Calculated properties

Within AM05, VTa3Nb2C6 (space group P3m1) is found to have a volume of 10.6 Å³ per atom. MnIr2 (space group Cmmm) was studied in SevenNet-l3i5 (machine-learned potential), where its volume equals 13.5 Å³ per atom. As measured, unstrained PbO2 (P42/mnm) has a highest zone-centre phonon of 653 cm⁻¹ (Raman). Within DFT-PBEsol, β-PbO2 (space group P42/mnm) (+1.5% uniaxial strain along [100], other dimensions held) (remark: without LO-TO splitting) is found to have a highest-frequency Γ mode without LO–TO splitting of 598 cm-1. Within rev-vdW-DF2, SnGeO2 (space group P4/nmm) (-1% strain applied along the [100] axis) is found to have a computed band gap of 1.07 eV. Within AM05, Mg3ZnTe4 (space group P-43m) is found to have a computed band gap of 1.89 eV. PbRhCl6 (space group R-3m) was studied in PBEsol+DMFT, where its computed band gap equals 0.00 eV. Cs2AuCdI (space group P4/nmm) (8 GPa) was studied in hybrid DFT (HSE06), where its computed band gap equals 0.00 eV. Cu2SnS3 (space group Imm2) (+2% biaxial strain in the (001) plane) was studied in hybrid DFT (HSE06) (remark: doubtful), where its computed band gap equals 0.55 eV. Within DFT (LDA), CaCu2SiS4 (space group I-42m) is found to have a computed band gap of 1.68 eV. Within DFT-PBEsol, Na4ZnAs2 (space group R-3m) (ε_biax = -0.8% in the (0001) plane) is found to have an elastic strain energy of 0.572 meV atom⁻¹ and a mean in-plane stress σ∥ (positive = tensile) of -0.439 GPa. Zr3In2Al (space group P4/mmm) was studied in DFT (LDA), where its volume equals 19.9 Å³ per atom. BaCa (space group Fd-3m) was studied in DFT (r2SCAN), where its density equals 2.835 g/cm³, its mean NN distance equals 4.071 angstrom, its cell length a equals 9.403 angstrom and its average distance from the Ca site to its 8 nearest neighbors equals 4.071 angstrom. Bi2Sn3As6 (space group R3m) was studied in SevenNet-l3i5 (machine-learned potential), where its volume equals 25.7 Å³ per atom. Within DFT (r2SCAN), LiMgPtAs (space group F-43m) (at the lattice parameters of LiMgPtSb) (remark: without LO-TO splitting) is found to have a highest-frequency Γ mode without LO–TO splitting of 287 cm-1. Within PET-OMat-S+D3(BJ) (machine-learned potential), La2H2ClI3 (space group P3m1) (on the lattice of Y2H2ClI3) (remark: without LO-TO splitting) is found to have a highest-frequency Γ mode without LO–TO splitting of 1189 cm-1. Within DFT (r2SCAN), KNa2BiO4 (space group I-42m) is found to have a volume of 16.8 Å³ per atom.